Computed values

DSH gives SiO2 (space group P1) a calculated largest energy gap near the Fermi level of 11.20 eV and a calculated energy gap between occupied and unoccupied states of 11.20 eV. Experiment gives SiO2 (amorphous, fused silica) a band gap of 8.7 eV.
HSE06 gives the (11-20) surface plane of AuCu5Sn6 (space group No. 162) (slab thickness = 3.6 Å) (remark: doubtful: it includes the strain energy of another functional's geometry) a surface energy σ of 0.6 J/m2.
HSEsol gives the (1 0 1) surface plane of Cu2LaZn4 (space group No. 139) (slab thickness = 12.1 Å) an electron work function of 4.5 eV.
HSE06 gives Se substituting for B (site 1 of 2) in beta-B2Mo (space group No. 166) (1/16 substitution) a mean density of states in a window of roughly ±0.4 eV centred on EF of 0.202 states/eV per atom.
HSE06 predicts that the (1 0 0) surface plane of GaGe2Na5 (space group No. 11) (slab thickness = 11.1 Å) (remark: doubtful: the gap is so narrow that the bands may be crossed or inverted) has a calculated VBM–CBM gap of 0.1 eV.
PBEsol predicts that the (0 0 1) surface plane of C5Ta3W2 (space group No. 71) (slab thickness = 15.5 Å) has a mean density of states in a window of roughly ±0.2 eV centred on EF of 0.393 states/eV per atom.
r²SCAN+D4 predicts that the (1 0 0) surface plane of AsGa2In3Sb4 (space group No. 44) (slab thickness = 6.7 Å) has an IP of 4.7 eV.
HSE06 predicts that the (1 0 0) surface plane of Rh2O3(II)-type Ga2O3 (slab thickness = 7.4 Å) has an E_vac − E_CBM of 3.3 eV. Experimentally, Ga2O3 (C2/m) has an electron affinity of 4 eV (single crystal, (100) face, photoemission spectroscopy).
BEEF-vdW gives the (11-20) surface plane of Al2Ga2N3P (space group No. 160) (slab thickness = 8.2 Å) an E_vac − E_CBM of 4.1 eV.
PBEsol+DMFT predicts that Mn substituting for Mg (next to 3 In, 3 Ir, 4 Mg and 1 Ni) in Mg4IrNiIn2 (space group P-6m2) (1 in 16) has a maximum PM-phase persistent d-shell moment of 3.575 μ_B and a maximum instantaneous local moment of a d shell of 3.700 μ_B.
PBEsol predicts that AgLi3Lu4Te8 (space group No. 164) has an excess enthalpy over a mechanical mixture of P-3m1 LiLuTe2 and P-3m1 AgLuTe2 of 1.813 meV/atom.
r²SCAN+SOC predicts that Hg substituting for Cd (site 5 of 6) in Cd2SSe (space group No. 25) (1/16 substitution) (remark: doubtful: it includes the strain energy of another functional's geometry) has a substitutional energy of 1.1 eV.
optB88-vdW gives the (1 0 0) surface plane of CuInPd2 (space group No. 139) (slab thickness = 6.1 Å) (remark: doubtful: it includes the strain energy of another functional's geometry) a surface energy σ of 1.4 J/m2.
r2SCAN predicts that ScHf2Si2 (space group P4/mbm) has a mean density of states in a window of roughly ±0.2 eV centred on EF of 0.887 states/eV per atom.
HSE06 predicts that a neutral vacancy on the Cd sublattice (site 3 of 6) in Cd6Se3Te4Zn (space group No. 1) (calculated in a cell of 28 atoms) has a calculated largest energy gap near the Fermi level of 1.550 eV and a calculated energy gap between occupied and unoccupied states of 0.000 eV.
PBEsol predicts that the (1 0 0) surface plane of AlBaGaTe4 (space group No. 125) (slab thickness = 4.2 Å) has an E_vac − E_CBM of 3.4 eV.
PBEsol gives Au2Cu4Pd (space group No. 115) a mean density of states in a window of roughly ±0.4 eV centred on EF of 0.300 states/eV per atom and an excess enthalpy over a mechanical mixture of P4/mmm PdAu6 and P4/mmm PdCu6 of -46.49 meV/atom.
PBEsol predicts that the (0 0 1) surface plane of Co2Fe (space group No. 12) (slab thickness = 15.8 Å) has a mean density of states in a window of roughly ±0.2 eV centred on EF of 0.978 states/eV per atom, a near-EF spin polarization of -66.31 % and a highest spin moment of any atom of 2.644 μ_B.
BEEF-vdW gives a neutral Pd vacancy (4-fold site) in Pd3CuO6 (space group Cmmm) (30-atom cell) a mean density of states in a window of roughly ±0.4 eV centred on EF of 0.527 states/eV per atom.
r2SCAN predicts that Al2Ni4ScTi (space group No. 38) has an average volume per atom of 14 Å³ per atom.
rVV10 predicts that a two-dimensional (2D) nanosheet of Pt2SSe2Te (space group No. 4) (3-layer-thick film) (remark: doubtful) has an IP of 5.8 eV.
LDA predicts that L12 FeNi3 has a mean density of states in a window of roughly ±0.4 eV centred on EF of 0.976 states/eV per atom, a near-EF spin polarization of -57.05 % and a highest spin moment of any atom of 2.774 μ_B. Experiment gives it an ordered moment of 2.99 μB (Cu3Au type, for Fe, ordered state).
r2SCAN gives Ge2PtTa2 (space group No. 12) a mean Ta–neighbor distance (8 nearest neighbors) of 2.800 angstrom.
PBEsol gives Ga substituting for Al in Al2C3N3Ti8 (space group No. 164) (12.5% Ga substitution) a mean density of states in a window of roughly ±0.4 eV centred on EF of 0.321 states/eV per atom.
GLLB-SC predicts that Hg2Mg2Se3Te (space group No. 6) (remark: doubtful) has a hole effective mass mh* harmonically averaged over directions of 0.310 m0.
HSE06 gives a neutral Te antisite on the Ti site in a sheet of GeTe4Ti (calculated in a cell of 36 atoms) (remark: doubtful) an IP of 4.9 eV.
r²SCAN+rVV10 predicts that a neutral vacancy on the Cs sublattice in As2Cs2Ge (space group No. 72) (30-atom simulation cell, with respect to the elemental phases) (remark: doubtful: it includes the strain energy of another functional's geometry) has a defect formation energy of 2.4 eV.
r2SCAN predicts that CuO3Sr2 (space group No. 71) has a mean density of states in a window of roughly ±0.4 eV centred on EF of 0.136 states/eV per atom.
r2SCAN gives Si substituting for P (next to 4 Al) in Al5As4In2P3 (space group No. 160) (1/9 substitution) a substitutional energy of 2.6 eV.
PBEsol gives the (1 0 0) surface plane of Ag2Ca3 (space group No. 127) (slab thickness = 16.0 Å) an electron work function of 3.0 eV.
PBEsol gives IrO8Ru3 (space group No. 71) a longitudinal sound speed in the polycrystalline material of 7.134 km s⁻¹, an aggregate shear-wave velocity VS of 3.485 km s⁻¹ and a Debye temperature from elastic wave velocities of 535.1 K.
SevenNet-0+D3(BJ) (machine-learned potential) predicts that Bi4Sb2SeTe8 (space group No. 8) has a formation enthalpy of -0.2 eV per atom.